At the bond-order (force field) level, ordered Cd0.5Zn0.5Te (R3m, No. 160) (-1% uniaxial deformation along [11-20]) shows a volume of 30.5 Å³/atom. According to rigid-ion Morse (force field), Zn2TiGeO6 (R3, No. 146) has a lowest optical phonon at the zone centre (negative if imaginary) of 143.1 cm⁻¹. At the SCAN level, NbC (niobium monocarbide) (P-6m2, No. 187) shows a volume of 11.7 Å³/atom. When NbC (Fm-3m) is measured, the volume is 11.16 Å³/atom (diffraction). According to DFT-PBE, a sheet of PbSeO3 (+1.5% biaxial strain in its plane) has a mean electron effective mass of 1.22 m_e. At the DFT-PBEsol level, ordered Mg0.5Hg0.5Se0.5Te0.5 (Pmm2, No. 25) shows a volume of 30.6 Å³/atom. According to PET-OMat-S (machine-learned potential), ordered Zr0.25Ti0.75N (R-3m, No. 166) ((0001) biaxial strain, ε = +1.5%) has a volume of 10.4 Å³/atom. According to PET-OMat-S (machine-learned potential), CrTi6C4Si (P-6m2) has an elastic constant C44 of 95.98 GPa, a Poisson's ratio (Hill average) of 0.272, a longitudinal speed of sound in a polycrystal of 8.499 km/s, a transverse speed of sound in a polycrystal of 4.757 km/s and an elastic Debye temperature of 686.9 K. At the DFT-PBE level, ordered Ta0.5Nb0.5As0.5P0.5 (Imm2, No. 44) ((010) biaxial strain, ε = -3%) shows a density of states within about 0.2 eV of the Fermi level of 0.147 states/eV per atom. At the PET-MAD-S 1.6 (machine-learned potential) level, ordered Zn2Sb0.5As0.5 (P4mm, No. 99) shows a formation energy of 0.11 eV/atom. According to DFT-PBE, InF3 (indium(III) fluoride) (Pm-3m, No. 221) (using the ScF3 cell parameters) has a bulk modulus of 128 GPa. According to DFT-PBE, Mg3TiNi2 (Fd-3m) has a largest spin moment on one atom of 0.000 μB. According to PBE+D3, PbSiO3 (Cmcm) has a calculated band gap of 0.70 eV. At the DFT-r2SCAN level, GaAl5As6 (Cm) shows a density of 3.961 g/cm³, a mean distance to the nearest neighbour of 2.456 Å, a lattice constant a of 17.47 Å, a lattice constant b of 4.016 Å, a lattice constant c of 8.031 Å and a β of the conventional cell of 103.3 °. According to DFT-HSE06, cubic SrTiO3 (Pm-3m) (+2% biaxial strain in the (001) plane, other dimensions held) has a calculated band gap of 3.06 eV. When unstrained SrTiO3 (cubic perovskite, Pm-3m) is measured, the band gap is 3.2 eV. At the DFT-PBEsol level, SnSi5 (I-4m2, No. 119) shows an elastic constant C33 of 133.8 GPa and an elastic constant C44 of 60.68 GPa. At the MEAM (force field) level, Fe5Co2Ni3 (P2/m) (+2% uniaxial strain along [010]) shows a volume of 11.6 Å³/atom.